LDA predicts that Ga_Co (site 4 of 4) in Co7Cu (space group R-3m) (Ga doping level: 14.3%) has an average DOS within approximately ±0.4 eV of the Fermi level of 1.060 states/eV per atom, a spin polarisation near the Fermi level of -55.16 %, a net spin magnetization integrated over the cell of 9.338 Bohr magnetons and a highest spin magnetic moment among all atomic sites of 1.627 Bohr magnetons.
HSE06 gives MnFe5 (space group P6/mmm) a θD^el of 670.3 K.
Stillinger-Weber (force field) gives Hg3S2Se (space group Cc) (remark: without LO-TO splitting) a highest optical phonon frequency at Γ of 344 1/cm.
HSE06 predicts that Zr8N7 (space group C2/m) has an average DOS within approximately ±0.4 eV of the Fermi level of 0.270 states/eV per atom.
PBEsol+SOC gives Mn substituting for B in Mg3BN3 (space group P4/mmm) (1 in 8) (remark: doubtful) a net spin magnetization integrated over the cell of 0.499 Bohr magnetons, a highest spin magnetic moment among all atomic sites of 1.207 Bohr magnetons and a maximum absolute m_orb over all atomic sites of 0.090 Bohr magnetons.
r²SCAN predicts that neutral Ca_i in BaCaZnS3 (space group Cmcm) (36-atom host supercell, chemical potentials taken from the elemental phases) has a formation enthalpy of 1.83 eV.
PBEsol predicts that SrCr2As2 (space group I4/mmm) (remark: not the ground state) has an average DOS within approximately ±0.4 eV of the Fermi level of 0.879 states/eV per atom, a spin polarisation near the Fermi level of 9.62 % and a highest spin magnetic moment among all atomic sites of 1.851 Bohr magnetons. When it is measured, the ordered moment is 1.9 μB (for Cr, give or take 0.1, at 12 K, by neutron diffraction, on a polycrystal).
rVV10 predicts that a freestanding sheet of ordered W0.5Mo0.5S1.5Se0.5 (space group Cm) (thickness 1 layer) (remark: doubtful) has an ionization energy of 6.00 eV.
r²SCAN gives Cl_N in c-hafnium(IV) nitride (substitution level 1/16) a lattice parameter a of 6.867 angstrom.
TASK predicts that the Fe2PdNi2(100) surface (space group P4/mbm) (slab thickness = 6.7 Å) has a work function Φ of 3.80 eV.
HSE06 predicts that Zr_Ta (site 1 of 2) in TiTa2NbC4 (space group P4mm) (substitution level 1/8) has an average DOS within approximately ±0.4 eV of the Fermi level of 0.257 states/eV per atom.
rMS-RPBEl gives the ScTiIrNi(110) surface (space group F-43m) (slab thickness = 6.6 Å) an average DOS within approximately ±0.2 eV of the Fermi level of 0.827 states/eV per atom.
SevenNet-l3i5 (machine-learned potential) predicts that Cl substituting for Se (site 2 of 4) in TiHf2TaSe8 (space group P2/m) (1 in 16) (remark: doubtful: it includes the strain energy of another functional's geometry) has a substitution energy E_sub of -0.31 eV.
r2SCAN+rVV10 gives neutral B_i in NiGeP3 (space group Cc) (30-atom host supercell, chemical potentials taken from the elemental phases) a formation enthalpy of 2.21 eV.
vdW-DF2 predicts that In4HgTe3 (space group P2/c) has an average DOS within approximately ±0.4 eV of the Fermi level of 0.380 states/eV per atom.
r²SCAN predicts that Cu_Ir in VIr3 (space group Pm-3m) (substitution level 1/24) has an average DOS within approximately ±0.4 eV of the Fermi level of 0.641 states/eV per atom.
r²SCAN predicts that Ca_K in K2B2ZrO6 (space group R-3m) (substitution level 1/8) has a substitution energy E_sub of 0.63 eV.
r²SCAN predicts that Al2SiTe (space group I-42d) has a direction-averaged hole mass mh (harmonic mean) of 0.271 m_0.
r²SCAN predicts that neutral Va_Sr in SrTiO3 (strontium titanate) (space group R-3c) (40-atom host supercell, chemical potentials taken from the elemental phases) has a formation enthalpy of 9.63 eV.
LDA gives La2RhPtP2 (space group P-6m2) (remark: doubtful: it includes the strain energy of another functional's geometry) a formation energy per atom of -1.34 eV/atom.
HISS+SOC predicts that ordered Ga0.6Al0.4As0.6Sb0.4 (space group Cm) has a calculated minimum direct band gap of 1.651 eV.
vdW-DF-cx predicts that the MgY2F8(110) surface (space group C2/m) (slab thickness = 11.0 Å) has a CBM depth below vacuum of 1.12 eV.
r²SCAN predicts that Pb_Sc in AlB2-type scandium diboride (space group P6/mmm) (Pb doping level: 4.17%) has an average DOS within approximately ±0.4 eV of the Fermi level of 0.270 states/eV per atom.
HISS predicts that NbVI6 (space group P-31m) has a highest spin magnetic moment among all atomic sites of 2.728 Bohr magnetons.